DFT results

We ran r2SCAN+U on NiCuGeO$_4$ in Imma, #74 and found that its total magnetic moment per atom is 0.0 μB per atom. We ran r2SCAN+rVV10 on Nb2S5 in P21/m and found that its ρ is 4.21 g cm⁻³. When TiGa$_2$O$_4$Se in P1, #1 is calculated with r2SCAN+U+rVV10, the ρ is 5.02 g cm⁻³ and the energy above the convex hull of competing phases is 54 meV per atom. When tin antimonide (SnSb) in P6$_3$/mmc, #194 is calculated with the learned potential PET-MAD, at its own relaxed structure and not DFT's, the MLIP-relaxed volume is 29.37 Å^3/atom, the MLIP formation energy (MLIP-relaxed structures) is 0.100 eV atom⁻¹ and the energy relative to competing phases from a machine-learning potential at its own optimized geometries is 100 meV per atom. In the lab, SnSb (Fm-3m) shows a volume of 28.79 Å³/atom (diffraction). We ran derived from r2SCAN and from AFQMC on cohesion (with the RPA's size correction) on aluminium oxide (Al$_2$O$_3$) in Pbcn, #60 and found that its atomization energy per unit volume calculated with AFQMC is 0.764 eV/Å³. When Ag$_3$LuBr$_6$ in C2/c, #15 is calculated with r2SCAN+rVV10, the computed direct band gap is 2.40 eV. When a (101) slab of Sn$_3$InCaCs$_3$ in Pnma, #62 is calculated with r2SCAN meta-GGA (remark: may be polar), the specific surface energy is 0.2 J m-2. When Mg$_4$SrO$_5$ in Pmmn, #59 is calculated with r2SCAN meta-GGA, the formation energy from the elements is -2.9 eV atom⁻¹.